Formula  Space group  Case  Theory  Remark  Result  experiment
orthorhombic ordered Sc0.5In0.5N  Pmc21, #26  scandium-site zirconium (Zr_Sc), 1-in-8 replacement  r²SCAN  doubtful  substitution energy 0.8 eV  -
rhombohedral ScZrPSe(11-20) surface  R3m, #160  film 9.2 angstroms in thickness  PET-OMat-S (machine-learned potential)  -  surface formation energy 1.2 J m⁻²  -
Ti2Rh3  I4/mmm  (001) surface, 22.4 Å film  rev-vdW-DF2  -  average DOS within approximately ±0.2 eV of the Fermi level 0.685 states/eV per atom  -
ilmenite-type nickel(II) titanate  -  -  OFR2  not the ground state  maximum atom-resolved spin moment 1.572 μB  ordered moment = 2.25 μB (powder, for Ni, neutron diffraction)
tetragonal ordered Cd0.5Hg0.5S  I-42d, #122  neutral vacant sulfur site (Va_S), supercell size: 32 atoms, reference: pure elements  LDA  doubtful: it includes the strain energy of another functional's geometry  defect formation enthalpy ΔHf 2.4 eV  -
Ti3Pd3Ge2Si  P-62m  (10-10) surface, 17.0 Å film  HSEsol  -  calculated band-gap energy 0.0 eV  -
tetragonal PdTl2Br2Cl4(1 0 0) surface  I4/mmm, #139  film 10.4 angstroms in thickness  PBEsol  -  ionisation energy 6.8 eV  -
orthorhombic K2MgH3F  Immm, #71  -  PET-MAD-S 1.6 (machine-learned potential)  -  heat of formation -1.1 eV per atom  -
tetragonal TaNbSn(1 0 0) surface  I4mm, #107  film 8.8 angstroms in thickness  SevenNet-l3i5 (machine-learned potential)  -  surface formation energy 1.5 J m⁻²  -
Co2Ni2Cu3  R-3m  (10-11) surface, 8.5 Å film  r²SCAN  -  net spin moment 0.8 Bohr magnetons per atom  -
hexagonal CaZnGe  P63/mmc, #194  -  LDA  -  average DOS within approximately ±0.4 eV of the Fermi level 0.250 states/eV per atom  -
tetragonal BaPd4SnP2  P4/mmm, #123  neutral vacant phosphorus site (Va_P), supercell size: 32 atoms, reference: pure elements  HSE06  doubtful: it includes the strain energy of another functional's geometry  defect formation enthalpy ΔHf 1.4 eV  -
monoclinic ordered Sn0.2Ge0.2Si0.6  C2/m, #12  -  r²SCAN  -  average DOS within approximately ±0.4 eV of the Fermi level 0.059 states/eV per atom  -
rhombohedral Ti4C3Bi(11-20) surface  R-3m, #166  film 7.9 angstroms in thickness  r2SCAN+SOC  -  average DOS within approximately ±0.2 eV of the Fermi level 0.573 states/eV per atom  -
tetragonal LaAg2Si2(1 0 0) surface  I4/mmm, #139  film 6.4 angstroms in thickness  r²SCAN  -  avg. NN distance rNN 2.596 Å; slab thickness between the outermost nuclei 4.496 Å; shortest interatomic distance d_min 2.304 Å  -
Sr2AuSb  P4/mmm  neutral Au-on-Sr antisite, 32-atom cell  r2SCAN+SOC  -  average DOS within approximately ±0.4 eV of the Fermi level 0.294 states/eV per atom  -
tetragonal ScZr4Ru5  P4/mmm, #123  -  PBEsol  -  minimum optical phonon frequency ω_min at the Γ point (imaginary modes negative) 53.55 cm-1  -
orthorhombic ZnBiInS4  Imma, #74  -  r²SCAN  -  calculated widest band gap in the vicinity of the Fermi level 0.818 eV; calculated energy gap between occupied and unoccupied states 0.818 eV  -
trigonal Y2HfN3(10-10) surface  P-3m1, #164  film 8.6 angstroms in thickness  r²SCAN  -  average DOS within approximately ±0.2 eV of the Fermi level 0.300 states/eV per atom  -
hexagonal Ti4Co3(0001) surface  P63/m, #176  film 8.4 angstroms in thickness  PBEsol  -  calculated band-gap energy 0.0 eV  -
WIrNi4  F-43m  -  PBEsol  -  calculated band-gap energy 0.0 eV  -
monoclinic K3ScH2F4  C2/m, #12  -  HSE06  doubtful: the cell and its end members may not have kept one structure  mixing energy relative to K3ScF6 and K3ScH6 in the C2/m structure -2.749 meV atom⁻¹  -
tetragonal TaPd2Zn(1 1 0) surface  P4/mmm, #123  film 8.0 angstroms in thickness  r²SCAN  -  calculated band-gap energy 0.0 eV  -
orthorhombic SrCaGeS4  Fdd2, #43  -  LDA  -  hole effective mass (harmonic mean over directions) 0.852 m₀  -
triclinic Bi3Sb3S2Te7  P1, #1  -  r2SCAN0  -  calculated widest band gap in the vicinity of the Fermi level 1.376 eV; calculated energy gap between occupied and unoccupied states 1.376 eV  -
hexagonal iridium monoboride(11-20) surface  P-6m2, #187  film 7.5 angstroms in thickness  optB86b-vdW  -  WF 5.6 eV  -
orthorhombic Lu2AuCu  Pmc21, #26  -  r2SCAN+SOC  -  average DOS within approximately ±0.4 eV of the Fermi level 0.641 states/eV per atom  -
Y8Sn5Bi  I-4  neutral Y-on-Sn antisite (site 2 of 2), 28-atom cell  BLYP  -  average DOS within approximately ±0.4 eV of the Fermi level 0.809 states/eV per atom  -
ordered HfS0.5Se1.5  -  selenium-site tellurium (Te_Se) (site 1 of 3) in a sheet, 1-in-18 replacement  HLE17  -  ionisation energy 7.2 eV  -
tetragonal V5RuFe4  P4/mmm, #123  -  PBEsol  without LO-TO splitting  highest optical phonon frequency at Γ 306 cm-1  -
cubic Sc7In  Fm-3m, #225  -  rMS-RPBEl  -  average DOS within approximately ±0.4 eV of the Fermi level 1.439 states/eV per atom  -
triclinic NaInP  P-1, #2  -  SevenNet-l3i5 (machine-learned potential)  -  cell volume per atom 26 Å3/atom  -